{"compound": "NaCr₃Te₃", "space_group": "P6₃/m, #176", "method": "r2SCAN", "average volume per atom [Å³ per atom]": 25.1}
{"compound": "Fe₃Co₂", "space_group": "I4/mmm, #139", "method": "r2SCAN", "average volume per atom [Å³ per atom]": 11.5}
{"compound": "CeCmO₄", "space_group": "P4/mmm, #123", "method": "r2SCAN", "average volume per atom [Å³ per atom]": 13.2}
{"compound": "SiBCP", "space_group": "P3m1", "method": "HSE06", "average volume per atom [Å³ per atom]": 10.9}
{"compound": "Co₄Sn₆Te₃S₃", "space_group": "R3, #146", "method": "r2SCAN", "average volume per atom [Å³ per atom]": 21.4}
{"compound": "CdSnGeP2Cl2", "space_group": "P3m1", "method": "r2SCANh", "average volume per atom [Å³ per atom]": 26.0}
{"compound": "Ba2HgGe", "space_group": "Fm-3m", "method": "r2SCAN", "average volume per atom [Å³ per atom]": 34.3}
{"compound": "Pt₄Cu₃Ge", "space_group": "I4/mmm, #139", "method": "r2SCAN", "average volume per atom [Å³ per atom]": 13.7}
{"compound": "MgSi₄N₆", "space_group": "P2₁/m, #11", "method": "r2SCAN", "average volume per atom [Å³ per atom]": 14.0}
{"compound": "YCBr", "space_group": "C2/m, #12", "method": "r2SCAN+D4", "average volume per atom [Å³ per atom]": 21.8}
{"compound": "WP", "space_group": "P42mc", "method": "r2SCAN", "average volume per atom [Å³ per atom]": 14.4, "lab value": "WP (Pnma): volume = 14.39 Å³/atom (diffraction)"}
{"compound": "Zn7O6S", "space_group": "P21", "method": "r2SCAN", "average volume per atom [Å³ per atom]": 12.7}